| Compound | Symmetry | System | Method | Remark | Result | experiment |
|---|---|---|---|---|---|---|
| Co4B3 | C2/c | - | PET-OMat-S (machine-learned potential) | - | volume 8.3 Å³/atom | - |
| TiNbCN | Cm | - | optB86b-vdW | doubtful: it includes the strain energy of another functional's geometry | formation energy -1.25 eV/atom | - |
| VSnSe4 | P-3m1 | - | DFT-PBE | - | density of states within about 0.2 eV of the Fermi level 0.444 states/eV per atom; spin polarisation near the Fermi level 69.46 %; largest spin moment on one atom 1.674 μB | - |
| InAlO3 | Cm | - | MACE-MPA-0 (machine-learned potential) | without LO-TO splitting | highest zone-center phonon 690 cm-1 | - |
| MgSbSe3 | R-3 | - | PBE+D3 | doubtful | electron effective mass 0.15 m_e | - |
| BN | - | nanosheet | WC | - | ionization potential 6.01 eV | - |
| HfTi3Si2Ge2 | Pm | +1% uniaxial strain along [100] | DFT-PBEsol | - | lattice constant a 5.152 Å; lattice constant b 3.697 Å; lattice constant c 6.631 Å; density 6.884 g/cm³; mean distance to the nearest neighbour 2.544 Å; shortest distance from Ti to its first shell of neighbours 2.548 Å | - |
| Ru5Ni3 | Pmm2 | -3.6% biaxial strain in the (001) plane | DFT-PBEsol | - | density of states within about 0.2 eV of the Fermi level 1.131 states/eV per atom; energy relative to the unstrained cell 57.11 meV/atom; mean in-plane stress, positive in tension -21.23 GPa | - |
| AlScSi | P-6m2 | - | DFT-PBE | - | density of states within about 0.4 eV of the Fermi level 0.275 states/eV per atom; highest zone-centre vibration of the computed cell 465.8 cm⁻¹ | - |
| NbP | I41md | - | PET-OMAD-S (machine-learned potential) | - | formation energy -1.10 eV/atom | - |
| GeBi4Te7 | P-3m1 | -1.5% uniaxial strain along [1-100] | rVV10 | - | calculated smallest direct gap 0.405 eV | unstrained GeBi4Te7 (P-3m1): band gap 0.21 eV (electrical resistivity) |
| TaP | P-6m2 | - | DFT-PBEsol | without LO-TO splitting | highest zone-center phonon 368 cm-1 | TaP (I41md): highest zone-centre phonon 411 cm⁻¹ (single crystal, Raman at room temperature) |
| rock-salt TiN | Fm-3m | - | DFT-PBE | - | bulk modulus 279 GPa | bulk modulus 282 GPa (powder, radial X-ray diffraction in a diamond-anvil cell at 54.7 degrees) |
| TiWN2 | Pmm2 | - | DFT-PBEsol | - | density 11.11 g/cm³; mean distance to the nearest neighbour 2.137 Å; lattice constant a 2.774 Å; lattice constant b 2.845 Å; lattice constant c 4.918 Å; mean distance from the Ti site to its 6 nearest neighbours 2.149 Å | - |
| CdPbTe2 | R-3m | - | DFT-PBEsol | - | formation energy -0.31 eV/atom | - |
| MgO | Fm-3m | - | GW (G₀W₀@PBEsol) | - | calculated band gap 7.24 eV | band gap 7.8 eV (direct) |